Formula, Symmetry, Functional, Result, expt.
half-Heusler TiNiSn, -, r2SCAN, bulk elastic modulus 137 GPa, bulk modulus = 124.9 GPa
KCN, P63mc, r2SCAN, ε_elec from r2SCAN 1.71, -
BaCoN, Cmcm, r2SCAN, E_f -0.53 eV per atom, -
Y2NiSiO6, "Pca21, no. 29", r2SCAN+U, density ρ 4.97 g/cm^3; decomposition energy ΔEd (compound minus competing phases) 100 meV/atom, -